First-principles data

| Formula | Symmetry | observed | Theory | Result |
|---|---|---|---|---|
| C$_7$H$_3$N$_2$O$_6$Rb | C2/c | - | r2SCAN+rVV10 | m$_h$* (∥ c) 15 m₀ |
| GdAu | Cmcm | - | r²SCAN | shortest Gd–Au bond length 3.03 Å |
| Sc$_3$ZnGa$_2$ | P4/mmm | - | r²SCAN | elastic shear modulus 48.0 GPa; Young modulus 121 GPa; ν 0.26; D$_{calc}$ 5.07 g cm⁻³; K 84.5 GPa; universal anisotropy 2.1 |
| Ni2Pd | I4/mmm | - | r²SCAN | logarithmic volume derivative of the magnetic moment 0.48; K 200 GPa |
| Ba2Mg7 | R-3m | - | r²SCAN | bare conduction-electron plasma energy E$_p$ 3.00 eV; lowest unscreened intraband plasma energy over electric-field directions 2.62 eV; lowest plasmon excitation energy 9.22 eV; Q$_{LSP}$ (−ε′/ε″) at 633 nm 0.83; solar-weighted absorptance of an optically thick sample 29 %; visible transmittance T$_{vis}$ at a film thickness of 10 nm 31 % |
| LaScSn$_6$ | P4/mmm | - | r²SCAN | elastic constant C$_{11}$ 72.4 GPa; elastic constant C$_{12}$ 55.7 GPa; elastic constant C$_{13}$ 54.8 GPa; elastic constant C$_{33}$ 75.8 GPa; elastic constant C$_{44}$ 28.2 GPa; elastic constant C$_{66}$ 26.9 GPa |
| HfZr$_2$N$_3$ | P$\bar{3}$m1 | - | r²SCAN | incompressibility 268 GPa |
| cubic K$_2$TeBr$_6$ | Fm$\bar{3}$m | K2TeBr6 (P21/c): optical gap = 2.17 eV (optical) | HSE | computed band gap 2.37 eV |
| Sc$_3$RuB$_7$ | Cmcm | - | r²SCAN | interband contribution to ε$_2$ at 0.5 eV 18; interband contribution to ε$_2$ at 0.75 eV 29; interband contribution to ε$_2$ at 1 eV 27; interband contribution to ε$_2$ at 1.25 eV 21; interband contribution to ε$_2$ at 1.5 eV 19; interband contribution to ε$_2$ at 2 eV 15 |
| AgNiCo$_2$F$_8$ | Cmmm | - | r2SCAN+U | energy above the hull (EAH) 28 meV atom⁻¹; D$_{calc}$ 4.96 g cm⁻³ |
| CdSbS$_2$Br | C2/m | - | r²SCAN | number of electrons in occupied 4d states per Cd atom 10; centroid of the occupied Cd 4d PDOS (E$_{VBM}$ = 0) -7.75 eV; number of electrons in occupied 5s states per Sb atom 1.9; centroid of the occupied Sb 5s PDOS (E$_{VBM}$ = 0) -7.90 eV; number of electrons in occupied 5p states per Sb atom 2.3; number of electrons in occupied 3p states per S atom 4.8 |
| Na$_2$PaTiS$_4$ | P2/m | - | r²SCAN | avg. Bader vol. (Na) 9.1 Å^3; avg. Bader vol. (Pa) 19.7 Å^3; avg. Bader vol. (Ti) 11.4 Å^3; avg. Bader vol. (S) 29.6 Å^3 |